First-principles data

PET-MAD-S 1.6 (machine-learned potential) predicts that Sc5Y3N8 [R-3m] has a volume per atom of 12.5 Å³/atom. optPBE-vdW gives InTiSc2N [P4/mmm] a volume per atom of 16.9 Å³/atom. HSEsol predicts that Hf2Ti2P [P-3m1] has a volume per atom of 18.7 Å³/atom. Stillinger-Weber (force field) predicts that ordered Cd0.25Zn0.75Se0.75Te0.25 [Cm] (+3% strain applied along the [001] axis) has a volume per atom of 25.7 Å³/atom. r2SCAN+D4 gives GaAl3N3As [Pm] (+0.8% uniaxial strain along [100]) a volume per atom of 13.1 Å³/atom. hybrid DFT (HSE06) gives VRu3 [Pm-3m] a volume per atom of 13.2 Å³/atom. DFT (r2SCAN) predicts that SrCuSeF [P4/nmm] (-2% uniaxial strain along [110]) has a volume per atom of 18.0 Å³/atom. In experiments on unstrained SrCuSeF (P4/nmm), the volume is 18.25 Å³/atom (diffraction). mBEEF gives ordered CdS0.25Se0.25Te0.5 [Amm2] a volume per atom of 31.4 Å³/atom. DFT (PBEsol) predicts that ordered EuAg3Al0.5Ga1.5 [P-6m2] has a volume per atom of 19.6 Å³/atom. rigid-ion Morse (force field) predicts that Ca3GeO5 [P-43m] has a volume per atom of 14.8 Å³/atom. hybrid DFT (HSE06) gives PdY2Ge [Amm2] a volume per atom of 22.9 Å³/atom. hybrid DFT (HSE06) gives GaScO3 [C2/m] a volume per atom of 13.4 Å³/atom. DFT (PBEsol) predicts that NiRuHfSi2 [I-4m2] has a volume per atom of 14.1 Å³/atom. HISS+SOC predicts that InHg2AgSe3S [Cm] has a volume per atom of 27.3 Å³/atom. DFT (PBEsol) gives ordered In0.8Ga0.2P0.8As0.2 [Imm2] a volume per atom of 24.8 Å³/atom. DFT (r2SCAN) predicts that Al3PtWTi [Amm2] has a volume per atom of 15.0 Å³/atom.